First-principles data

Calculations on LaAu$_4$Zn$_6$(11$\bar{2}$0) (P$\bar{6}$m2, No. 187) with r²SCAN yield a surface energy of 1.04 J/m².
Calculations on Li$_2$Ti$_6$O$_{13}$ (C2/m, No. 12) with r²SCAN yield a volume of 12.4 Å³ per atom. Measurements on it find a volume of 12.32 Å³/atom (diffraction).
With r2SCAN+rVV10, we obtain for CaHfN2 (R-3m) a magnetic moment of 0.00 μB per atom.
With r²SCAN, we obtain for FeSiB(151) (Cmcm, No. 63) (slab: large) an adsorption energy of H by r2SCAN of -0.26 eV, an adsorption energy of N by r2SCAN of -0.72 eV and an adsorption energy of H less that of N by r2SCAN of 0.46 eV.
With r²SCAN, we obtain for LaAg$_3$Au (P2$_1$/m, No. 11) a bulk modulus of 84 GPa.
With r²SCAN, we obtain for rock salt ZnS a volume of 16.2 Å³ per atom. Measurements on ZnS (16-layer polytype, P63mc) find a volume of 19.78 Å³/atom (diffraction).
With r²SCAN, we obtain for the (131) surface of Ti2Ta4Nb5 (P-1) a work function of 3.60 eV.
With r²SCAN, we obtain for BaMn2Si2 (I4/mmm) (elements: metals) an energy of the cheapest swap of two unlike atoms of 2.31 eV.